Calculated properties

We ran HSE06 hybrid DFT on trigonal Ni₂V₄O₉ (P3̄c1) and found that its formation energy from the elements is -2.35 eV atom⁻¹.

We ran r2SCAN meta-GGA on a monoclinic Nb₃WMo₆(100) slab (P2₁/m) and found that its specific surface energy is 3.21 J m-2.

We ran r2SCAN+DMFT at 600 K on orthorhombic CaNbO₃ (Pnma) (double counting: following, kelvin: 600) and found that its magnetic-ion PDOS normalized to the total DOS at the poorer DMFT gap edge (0 when the gap is absent or determined by a wide band) is 0.00 %.

When tetragonal ZrPd₆Tl (P4/mmm) is calculated with r2SCAN meta-GGA, the bulk modulus is 161 GPa.

We ran HSE06 hybrid DFT on monoclinic ZnSnSbP (Cc) and found that its theoretical energy gap is 0.86 eV.

We ran r2SCAN meta-GGA on monoclinic Mg₇Zn₅₆GeO₆₄ (Cm) and found that its crystal density is 5.39 g/cm³, its E_hull (compound itself excluded from the hull) is 22 meV atom⁻¹, its atomization energy per atom is 3.95 eV atom⁻¹ and its electronic DOS g(EF) is 0.02 per eV per atom.

We ran r2SCAN+U on 2H-silver ferrite (P6₃/mmc) and found that its theoretical minimum vertical gap between the valence and conduction bands is 1.69 eV. Experiment gives AgFeO2 (3-layer polytype, R-3m) an optical gap of 1.82 eV (powder, diffuse reflectance).

When InAlP2 (I-42d) is calculated with derived from a search for surface states (r2SCAN) (remark: may differ on a face or cut of like energy), the surface band gap as a percentage of the bulk gap at the semi-local level is 84 %.